{"compound": "AgLi2Sb", "space_group": "Fm-3m, cubic", "method": "MACE-MPA-0 (machine-learned potential)", "remark": "without LO-TO splitting", "highest-frequency Γ mode without LO–TO splitting [cm^-1]": 289}
{"compound": "A7 Sb", "system": "-1% biaxial strain in the (0001) plane", "method": "DFT (PBEsol)", "average volume per atom [Å3/atom]": 29.6, "lab value": "unstrained Sb (R-3m): volume 30.21 Å³/atom (299 K, diffraction)"}
{"compound": "Sb2Te3", "space_group": "R-3m, rhombohedral", "method": "DFT-LDA", "min. optical phonon freq. at Γ (imag. as negative) [cm^-1]": 52.58}
{"compound": "AlB3N4", "space_group": "Pmm2, orthorhombic", "system": "at 0.5 GPa", "method": "PBE0@PBE", "calculated electronic band gap [eV]": 5.30}
{"compound": "Hf4CN3", "space_group": "Cmmm", "system": "+2% biaxial strain in the (100) plane", "method": "r2SCAN meta-GGA", "average volume per atom [Å3/atom]": 12.1}
{"compound": "AgAuZn2", "space_group": "P4/mmm, tetragonal", "method": "MACE-MPA-0 (machine-learned potential)", "min. optical phonon freq. at Γ (imag. as negative) [cm^-1]": 54.07}
{"compound": "CN2TaW2", "space_group": "P3m1, trigonal", "method": "MACE-MPA-0 (machine-learned potential)", "VRH shear modulus G [GPa]": 115.1, "E_VRH [GPa]": 307.8, "elastic stiffness c11 [GPa]": 500.7, "elastic stiffness c12 [GPa]": 231.1, "elastic stiffness c13 [GPa]": 207.3, "elastic stiffness c33 [GPa]": 547.4}
{"compound": "InN8Sc5Y2", "space_group": "C222, orthorhombic", "method": "optB86b-vdW", "calculated electronic band gap [eV]": 0.49}
{"compound": "MoW3", "space_group": "P-1, triclinic", "method": "SCAN", "calculated electronic band gap [eV]": 0.00}
{"compound": "ZrMoCS", "space_group": "P-6m2", "system": "P-6m2 order with 0% unlike pairs", "method": "DFT (PBE)", "remark": "doubtful: it includes the strain energy of another functional's geometry", "energy relative to the P-6m2 ordering with 100% unlike pairs [meV atom⁻¹]": 33.84}
{"compound": "AuMg3", "space_group": "P6_3/mmc, hexagonal", "system": "+0.8% biaxial strain in the (0001) plane", "method": "DFT (PBE)", "out-of-plane strain ε⊥ for the (0001) orientation [%]": -0.292}
{"compound": "CrMnSTe", "space_group": "P3m1, trigonal", "method": "DFT (PBEsol)", "lattice parameter along the a axis [Å]": 3.572, "unit cell dimension c [Å]": 6.189, "mass per unit volume [g/cc]": 6.473, "mean nearest-neighbour distance [Å]": 2.497}